Calculated properties

Calculations on monoclinic barium yttrium iridium oxide (Ba$_{4}$YIr$_{3}$O$_{12}$) (C2/m) with r2SCAN yield a gap slope with pressure of -14.4 meV/GPa, a theoretical gap slope with log volume of 1.70 eV, a theoretical least direct gap slope with log volume of 1.74 eV, a log moment slope with log volume of 1.57 and a hydrostatic bulk modulus of 119 GPa.

With r2SCAN+U, we obtain for monoclinic magnesium nickel oxide (MgNi$_{2}$O$_{4}$) (Cm) a gap slope with pressure of -0.1 meV/GPa, a theoretical gap slope with log volume of 0.01 eV, a theoretical least direct gap slope with log volume of 0.83 eV, a log moment slope with log volume of 0.66 and a hydrostatic bulk modulus of 179 GPa.

With r2SCAN+rVV10, we obtain for rhombohedral C$_{18}$H$_{12}$Br$_{5}$Fe$_{2}$N$_{6}$S$_{6}$ (R3) a gap slope with pressure of -70.6 meV/GPa, a theoretical gap slope with log volume of 0.97 eV, a theoretical least direct gap slope with log volume of 0.94 eV, a log moment slope with log volume of 0.00 and a hydrostatic bulk modulus of 13.7 GPa.

With r2SCAN+U, we obtain for monoclinic titanium tungsten oxide (Ti$_{2}$WO$_{6}$) (C2/m) a gap slope with pressure of -14.7 meV/GPa, a theoretical gap slope with log volume of 3.39 eV, a theoretical least direct gap slope with log volume of 3.39 eV, a log moment slope with log volume of 0.12 and a hydrostatic bulk modulus of 230 GPa.

With r2SCAN, we obtain for orthorhombic Ba$_{4}$BiO$_{15}$ScTi$_{4}$ (Cmmm) a gap slope with pressure of 12.1 meV/GPa, a theoretical gap slope with log volume of -2.12 eV and a hydrostatic bulk modulus of 175 GPa.

With r2SCAN, we obtain for BaZn2F6 (C2/m) a gap slope with pressure of 23.8 meV/GPa, a theoretical gap slope with log volume of -1.27 eV, a theoretical least direct gap slope with log volume of -1.83 eV and a hydrostatic bulk modulus of 53.3 GPa.

Calculations on monoclinic As$_{2}$Ba$_{2}$FeO$_{6}$ (C2/m) with r2SCAN+U yield a gap slope with pressure of -85.9 meV/GPa, a theoretical gap slope with log volume of 2.87 eV, a theoretical least direct gap slope with log volume of 2.83 eV, a log moment slope with log volume of -0.01 and a hydrostatic bulk modulus of 33.4 GPa.

With r2SCAN, we obtain for orthorhombic strontium gallium tantalum oxide (Sr$_{4}$GaTaO$_{8}$) (Cmmm) a gap slope with pressure of 4.2 meV/GPa, a theoretical gap slope with log volume of -0.56 eV, a theoretical least direct gap slope with log volume of -1.69 eV and a hydrostatic bulk modulus of 133 GPa.

With r2SCAN+U, we obtain for orthorhombic cobalt iron fluoride (CoFeF$_{4}$) (Pnc2) a gap slope with pressure of -12.1 meV/GPa, a theoretical gap slope with log volume of 1.24 eV, a theoretical least direct gap slope with log volume of 1.24 eV, a log moment slope with log volume of 0.05 and a hydrostatic bulk modulus of 102 GPa.

Calculations on tetragonal magnesium indium vanadium oxide (MgInVO$_{4}$) (P4$_{1}$22) with r2SCAN+U yield a gap slope with pressure of 8.1 meV/GPa, a theoretical gap slope with log volume of -1.40 eV, a theoretical least direct gap slope with log volume of -1.94 eV, a log moment slope with log volume of 0.16 and a hydrostatic bulk modulus of 171 GPa.

Calculations on TlGeI3 (Pnma) with r2SCAN+rVV10 yield a gap slope with pressure of -88.4 meV/GPa, a theoretical gap slope with log volume of 1.89 eV, a theoretical least direct gap slope with log volume of 1.62 eV and a hydrostatic bulk modulus of 21.4 GPa.

With r2SCAN, we obtain for orthorhombic rubidium scandium fluoride (RbSc$_{3}$F$_{10}$) (Pmma) a gap slope with pressure of 88.2 meV/GPa, a theoretical gap slope with log volume of -3.56 eV, a theoretical least direct gap slope with log volume of -3.05 eV and a hydrostatic bulk modulus of 40.4 GPa.

As measured, HoO4V (I41/amd) has a bulk modulus of 143 GPa (powder, high-pressure X-ray diffraction in argon). Calculations on zircon-type HoO$_{4}$V with r2SCAN (remark: 4f levels left out) yield a gap slope with pressure of 7.3 meV/GPa, a theoretical gap slope with log volume of -1.07 eV, a theoretical least direct gap slope with log volume of -1.07 eV and a hydrostatic bulk modulus of 146 GPa.

In experiments on V2O5 (Pmmn), the bulk modulus is 50 GPa. Calculations on orthorhombic vanadium oxide (V$_{2}$O$_{5}$) (Pbam) with r2SCAN yield a gap slope with pressure of 14.5 meV/GPa, a theoretical gap slope with log volume of -0.39 eV and a hydrostatic bulk modulus of 26.8 GPa.

With r2SCAN, we obtain for hexagonal holmium copper tin sulfide (Ho$_{3}$CuSnS$_{7}$) (P6$_{3}$) (remark: 4f levels left out) a gap slope with pressure of 26.3 meV/GPa, a theoretical gap slope with log volume of -1.74 eV, a theoretical least direct gap slope with log volume of -1.74 eV and a hydrostatic bulk modulus of 66.1 GPa.

With r2SCAN+U, we obtain for triclinic zirconium vanadium oxide (Zr$_{11}$VO$_{24}$) (P1) a gap slope with pressure of -12.2 meV/GPa, a theoretical gap slope with log volume of 2.44 eV and a hydrostatic bulk modulus of 200 GPa.

With r2SCAN, we obtain for YAuO3 (Pbcm) a gap slope with pressure of 16.0 meV/GPa, a theoretical gap slope with log volume of -1.98 eV, a theoretical least direct gap slope with log volume of -2.09 eV and a hydrostatic bulk modulus of 124 GPa.

With r2SCAN, we obtain for Sr2Cu2ZrSe5 (C2/m) a gap slope with pressure of -40.7 meV/GPa, a theoretical gap slope with log volume of 2.09 eV, a theoretical least direct gap slope with log volume of 1.50 eV and a hydrostatic bulk modulus of 51.3 GPa.

Calculations on monoclinic calcium copper fluoride (CaCu$_{2}$F$_{6}$) (C2/m) with r2SCAN yield a gap slope with pressure of -26.6 meV/GPa, a theoretical gap slope with log volume of 1.39 eV, a theoretical least direct gap slope with log volume of 1.24 eV, a log moment slope with log volume of -0.04 and a hydrostatic bulk modulus of 52.2 GPa.

With r2SCAN, we obtain for monoclinic yttrium silver scandium sulfide (YAg$_{2}$ScS$_{4}$) (P2/m) a gap slope with pressure of 5.6 meV/GPa, a theoretical gap slope with log volume of -0.37 eV, a theoretical least direct gap slope with log volume of -0.35 eV and a hydrostatic bulk modulus of 66.4 GPa.

With r2SCAN, we obtain for tetragonal intermetallic Nb$_{2}$FePtSn$_{2}$ (I$\bar{4}$2d) a gap slope with pressure of 2.4 meV/GPa, a theoretical gap slope with log volume of -0.41 eV, a theoretical least direct gap slope with log volume of -0.53 eV and a hydrostatic bulk modulus of 171 GPa.

With r2SCAN+rVV10, we obtain for monoclinic rubidium potassium silver antimonide (Rb$_{3}$KAg$_{2}$Sb$_{2}$) (Pm) a gap slope with pressure of 6.9 meV/GPa, a theoretical gap slope with log volume of -0.13 eV, a theoretical least direct gap slope with log volume of 0.52 eV and a hydrostatic bulk modulus of 19.3 GPa.

Calculations on monoclinic N$_{9}$NbSi$_{2}$Sr$_{7}$ (P2$_{1}$/m) with r2SCAN yield a gap slope with pressure of -4.0 meV/GPa, a theoretical gap slope with log volume of 0.37 eV, a theoretical least direct gap slope with log volume of 0.37 eV and a hydrostatic bulk modulus of 91.4 GPa.

With r2SCAN, we obtain for Ba2GeO2S2 (P21/m) a gap slope with pressure of -99.3 meV/GPa, a theoretical gap slope with log volume of 4.35 eV, a theoretical least direct gap slope with log volume of 3.87 eV and a hydrostatic bulk modulus of 43.8 GPa.

With r2SCAN+rVV10, we obtain for monoclinic BaNaS$_{3}$Sb (P2$_{1}$/c) a gap slope with pressure of -29.0 meV/GPa, a theoretical gap slope with log volume of 0.99 eV, a theoretical least direct gap slope with log volume of 0.99 eV and a hydrostatic bulk modulus of 34.0 GPa.

Calculations on triclinic C$_{26}$H$_{32}$Cl$_{2}$N$_{4}$NiO$_{2}$ (P$\bar{1}$) with r2SCAN+rVV10 yield a gap slope with pressure of 9.2 meV/GPa, a theoretical gap slope with log volume of -0.13 eV, a theoretical least direct gap slope with log volume of 0.38 eV and a hydrostatic bulk modulus of 14.4 GPa.

Calculations on monoclinic magnesium cadmium sulfide (Mg$_{5}$CdS$_{6}$) (C2/m) with r2SCAN yield a gap slope with pressure of 18.4 meV/GPa, a theoretical gap slope with log volume of -1.47 eV, a theoretical least direct gap slope with log volume of -1.48 eV and a hydrostatic bulk modulus of 80.1 GPa.

Calculations on monoclinic Ag$_{2}$BaSe$_{2}$SiTe$_{2}$ (C2) with r2SCAN+rVV10 yield a gap slope with pressure of -96.0 meV/GPa, a theoretical gap slope with log volume of 2.84 eV, a theoretical least direct gap slope with log volume of 2.84 eV and a hydrostatic bulk modulus of 29.5 GPa.

Calculations on BaMnSn2F8 (P-1) with r2SCAN+U+rVV10 yield a gap slope with pressure of 49.9 meV/GPa, a theoretical gap slope with log volume of -1.71 eV, a theoretical least direct gap slope with log volume of -1.87 eV, a log moment slope with log volume of 0.00 and a hydrostatic bulk modulus of 34.2 GPa.

Calculations on monoclinic calcium vanadium oxide (Ca$_{2}$V$_{2}$O$_{7}$) (C2/m) with r2SCAN yield a gap slope with pressure of 9.7 meV/GPa, a theoretical gap slope with log volume of -0.74 eV, a theoretical least direct gap slope with log volume of -0.64 eV and a hydrostatic bulk modulus of 76.8 GPa.

With r2SCAN+U, we obtain for hexagonal F$_{6}$K$_{2}$Mn a gap slope with pressure of 0.5 meV/GPa, a theoretical gap slope with log volume of -0.01 eV, a theoretical least direct gap slope with log volume of -0.01 eV, a log moment slope with log volume of 0.03 and a hydrostatic bulk modulus of 29.0 GPa.

Calculations on Ag2ScInO4 (P-3m1) with r2SCAN yield a gap slope with pressure of 12.7 meV/GPa, a theoretical gap slope with log volume of -1.61 eV, a theoretical least direct gap slope with log volume of -3.69 eV and a hydrostatic bulk modulus of 127 GPa.